hybrid DFT (HSE06) gives La₄O₄PoSe (No. 123) a calculated VBM–CBM gap of 2.23 eV. DFT (r2SCAN) gives AuAlO2 (I-4m2) an electron band mass of 0.83 mₑ. the Bethe-Salpeter equation (on r2SCAN's bands) gives InOCl (Pmmn) a BSE binding energy of the lowest singlet exciton of 0.462 eV, a splitting between the lowest singlet and the lowest bright exciton of 0.000 meV, a total oscillator strength f_tot of the first bright exciton of 0.23 per nm³, an oscillator strength f of the lowest-energy bright exciton, maximized over light polarization of 0.7 per nm³ and an energy of the lowest singlet exciton relative to the lowest triplet of 75.9 meV. DD-r2SCANH with spin-orbit coupling predicts that PbCl2-type BaBrCl (No. 62) has a calculated VBM–CBM gap of 6.91 eV. DFT (r2SCAN) predicts that LuNi2Ge2 (I4/mmm) has a net magnetization of 0.00 μ_B/atom. DFT (r2SCAN) gives S₃SnTl₂ (No. 12) a clamped-ion dielectric permittivity ε(∞) of 7.60. r2SCAN+rVV10 gives MgAl2GeSb4 (I-4) an enthalpy of formation of -0.15 eV/atom. DFT (r2SCAN) gives BeGe2F6 (C2) a clamped-ion dielectric permittivity ε(∞) of 2.52. hybrid DFT (HSE06) gives CuAlSi2As4 (Pc) an enthalpy of formation of -0.24 eV/atom. DFT (r2SCAN) gives K₂MnP₂ (No. 72) a D_calc of 2.34 g/cm³, a ΔE vs. competing phases of 123 meV per atom, an atomisation energy per atom of 2.86 eV/atom and a density of states at the Fermi level of 0.19 per eV per atom. r2SCAN+rVV10 gives Au₂Se₄SiSr (No. 23) a D_calc of 6.62 g/cm³, a ΔE vs. competing phases of 48 meV per atom and an atomisation energy per atom of 3.92 eV/atom. DFT (r2SCAN) predicts that Te₄V₅ (No. 12) has a volume per atom of 22.4 Å³/atom. DFT (r2SCAN) gives AsMoNaO₆ (No. 29) an enthalpy of formation of -1.84 eV/atom. hybrid DFT (HSE06) gives O₂SZn₃ (No. 36) an enthalpy of formation of -1.30 eV/atom. DFT (r2SCAN) gives zircon-type O₄PSc an enthalpy of formation of -3.16 eV/atom. r2SCAN+rVV10 predicts that KBP2O7 (P-1) (remark: without LO-TO splitting) has a highest phonon wavenumber at q = 0 (without LO–TO splitting) of 1328 cm⁻¹. DFT (r2SCAN) predicts that NbO₁₀P₃ (No. 1) has a calculated smallest direct band-gap energy Eg,dir of 3.87 eV. DFT (r2SCAN) predicts that CaSc4P4 (I4/mmm) has a net magnetization of 0.06 μ_B/atom. DFT-PBEsol predicts that GaLi₂Mg (No. 216) has a ρ(300 K) of 9.2 μΩ cm. DFT (r2SCAN) gives AcKNb₂O₇ (No. 9) a calculated VBM–CBM gap of 3.04 eV. r2SCAN+rVV10 gives Ga₂I₅La (No. 11) an enthalpy of formation of -1.00 eV/atom. DFT (r2SCAN) predicts that AlCu₂LiP₂ (No. 164) has a D_calc of 4.16 g/cm³, an atomisation energy per atom of 3.54 eV/atom and a density of states at the Fermi level of 0.136 per eV per atom. PBEsol, at 300 K with vibrations gives SnTi₂ (No. 194) a PBEsol volume at 300 K including vibrational effects of 17.89 Å³/atom. Experimentally, it has a volume of 17.81 Å³/atom (diffraction). PBE+D3 gives BrF₆NO₂ (No. 148) a D_calc of 2.72 g/cm³. DFT (r2SCAN) gives Hg₂Mo₂O₇ (No. 2) a volume per atom of 15.1 Å³/atom. DFT (r2SCAN) gives AlSn2TaO8 (P2) a net magnetization of 0.00 μ_B/atom. hybrid DFT (HSE06) gives AsCa₃Cl₃ (No. 221) a calculated smallest direct band-gap energy Eg,dir of 2.76 eV. a learned potential, at 300 K with vibrations, on a structure that the potential relaxed and DFT didn't predicts that B₆Co₇Gd₃Ni₂ (No. 65) has a vibrationally corrected equilibrium volume at 300 K (machine learning interatomic potential) of 11.07 Å³/atom. r2SCAN, of the electrons alone, at long wavelengths gives ordered K₀.₅Li₀.₅BeF₃ (No. 122) a n_max − n_min of 0.005 and an index of refraction of 1.343. hybrid DFT (HSE06) predicts that Ga₂SrTe₄ (No. 82) has a calculated VBM–CBM gap of 2.41 eV. In experiments on Ga2SrTe4 (I4/mcm), the band gap is 0.93 eV (powder, 295 K, diffuse reflectance). r2SCAN, Reuss's bound at 300 K predicts that B₂DyNa₃O₆ (No. 19) has a BR (300 K, r2SCAN) of 63.7 GPa. phonons alone in PBEsol, at 300 K gives Co₂NbSi₂ (No. 139) an electron mean free path λ (300 K) of 9.1 nm.